PET-OMat-S (machine-learned potential) predicts that VNi2Si3 (P-4m2, no. 115) has a V/N of 14 A^3/atom. PET-MAD-S 1.6 (machine-learned potential) gives Al2Se3 (dialuminum triselenide) (I4_1md, no. 109) a V/N of 28 A^3/atom. As measured, Al2Se3 (Cc) has a volume of 24.63 Å³/atom (diffraction). r²SCAN+D3(BJ) predicts that Ta2ZnBr2Cl4 (C2/m, no. 12) has a V/N of 22 A^3/atom. DFT (PBEsol) predicts that BeHg3S4 (P-43m) has a V/N of 22 A^3/atom. rev-vdW-DF2 predicts that Pb6SeS2Br6 (C2/m) (remark: doubtful: it relaxed to a cell whose proportions differ from the given one's by over 8%) has a V/N of 32 A^3/atom. r2SCAN meta-GGA gives GaB4As4Sb (I-4, no. 82) a V/N of 16 A^3/atom. PET-OMat-S (machine-learned potential) gives Zr2CrTi2Mn (Cmcm, no. 63) a V/N of 17 A^3/atom. DFT-LDA gives BaSrMgS2I2 (I4mm) a V/N of 29 A^3/atom. PET-OMat-S (machine-learned potential) predicts that MnFeNi5Ga (Amm2, no. 38) has a V/N of 11 A^3/atom. r2SCAN meta-GGA gives Sc2TaNbPd12 (I4/mmm, no. 139) a V/N of 15 A^3/atom. r²SCAN+rVV10 gives SrW2O6 (C2/m, no. 12) a V/N of 14 A^3/atom. PET-OMAD-S (machine-learned potential) predicts that A15 Nb3Te has a V/N of 18 A^3/atom. PET-MAD-S 1.6+D3(BJ) (machine-learned potential) predicts that NaSr2O6At (Fm-3m) has a V/N of 14 A^3/atom. r²SCAN+SOC predicts that La3Pt3InGaSn (Pm) has a V/N of 23 A^3/atom. HSE06 hybrid DFT gives TaAsO5 (P4/n, no. 85) a V/N of 13 A^3/atom. MACE-MPA-0 (machine-learned potential) gives BaAgSbSe3 (P2_1/m, no. 11) a V/N of 29 A^3/atom. PET-OMat-S (machine-learned potential) predicts that NbW2AlN4 (P3m1, no. 156) has a V/N of 12 A^3/atom. r2SCAN meta-GGA gives Sr2Sb2O2S3 (C2/m, no. 12) a V/N of 22 A^3/atom. MACE-MPA-0 (machine-learned potential) gives Na2BaFeV2O8 (P-3m1, no. 164) a V/N of 15 A^3/atom. In experiments on Na2BaFeV2O8 (P-3m1), the volume is 13.65 Å³/atom (293 K, diffraction). DFT (PBEsol) gives Co2CuAl3 (P4/mmm) a V/N of 12 A^3/atom. HSE06 hybrid DFT gives InGaSb2 (I-42d) a V/N of 32 A^3/atom. vdW-DF3-opt1 gives Al3GaN4 (I-42m, no. 121) a V/N of 11 A^3/atom. PET-MAD-S 1.6 (machine-learned potential) gives VHf3NbC5 (Imm2) a V/N of 12 A^3/atom. DFT (PBEsol) predicts that MnGa12 (Im-3, no. 204) has a V/N of 16 A^3/atom. DFT (PBEsol) predicts that MgFe3C (Pm-3m, no. 221) has a V/N of 11 A^3/atom. MACE-MPA-0 (machine-learned potential) predicts that TaPtGe (P2_1/m, no. 11) has a V/N of 17 A^3/atom. PET-OMat-S (machine-learned potential) predicts that HfZr3Ni6 (Cm, no. 8) has a V/N of 15 A^3/atom. r2SCAN meta-GGA gives NaGdSe2 (R-3m) a V/N of 26 A^3/atom. DFT (PBEsol) predicts that Sc3Ru2Au (P4/mmm, no. 123) has a V/N of 17 A^3/atom. r²SCAN-L gives Zn4S3Te (I-42m, no. 121) a V/N of 22 A^3/atom. DFT (PBEsol) gives Mg2ZnN2 (I4/mmm) a V/N of 12 A^3/atom. HSE06 hybrid DFT predicts that FrRuF6 (R-3m, no. 166) has a V/N of 20 A^3/atom.